Computed values

MACE-MPA-0 (machine-learned potential) predicts that CaCoS2O8 [C2/m] (-0.5% uniaxial strain along [100]) has a volume per atom of 13.0 Å³/atom.
r2SCAN+D3(BJ) predicts that khatyrkite (Al$_2$Cu) has a volume per atom of 14.1 Å³/atom. Experiment gives it a volume of 14.96 Å³/atom (diffraction).
optB88-vdW predicts that CaCu$_2$O$_3$ [Pmmn] has a volume per atom of 12.7 Å³/atom.
PBEsol gives AgAuIn$_3$ [P2/m] a volume per atom of 22.3 Å³/atom.
SCAN+rVV10 gives SrMgCr$_2$O$_8$ [I$\bar{4}$m2] a volume per atom of 13.3 Å³/atom.
r2SCAN gives Ni$_5$CoCu$_4$Bi$_2$ [Cm] (remark: doubtful: it relaxed to a cell whose proportions differ from the given one's by over 8%) a volume per atom of 13.3 Å³/atom.
HSE06 predicts that MoPd$_7$ [I4/mmm] has a volume per atom of 14.8 Å³/atom.
r2SCAN gives ε1-Cu3Ge [Pmmn] (+2.4% uniaxial strain along [010]) a volume per atom of 12.5 Å³/atom.
PBEsol gives Bi$_2$Ta$_2$O$_7$ [Fd$\bar{3}$m] a volume per atom of 13.7 Å³/atom.
r2SCAN+D3(BJ) predicts that BaB$_2$PbO$_6$ [R$\bar{3}$] has a volume per atom of 13.6 Å³/atom.
rVV10 gives C$_6$H$_6$N$_4$O$_2$ [P$\bar{1}$] (under 4 GPa) a volume per atom of 8.0 Å³/atom. Measurements on C6H6N4O2 (P-1) at ambient pressure find a volume of 9.31 Å³/atom (153 K, diffraction).
PBEsol predicts that Cs$_3$Rb$_3$Bi$_2$ [P3m1] has a volume per atom of 52.7 Å³/atom.
LDA gives Ru2RhAl [P4/mmm] a volume per atom of 13.3 Å³/atom.
HSE06+D3(BJ) gives C$_2$H$_6$N$_{10}$O$_2$ [P$\bar{1}$] a volume per atom of 9.1 Å³/atom. When C2H6N10O2 (P-1) is measured, the volume is 8.73 Å³/atom (153 K, diffraction).
vdW-DF-C09 gives LiNbIrIn [F$\bar{4}$3m] a volume per atom of 15.7 Å³/atom.
r2SCAN+D3(BJ) predicts that InGa$_2$TeSe$_2$ [P3m1] (under 1 GPa) has a volume per atom of 27.1 Å³/atom.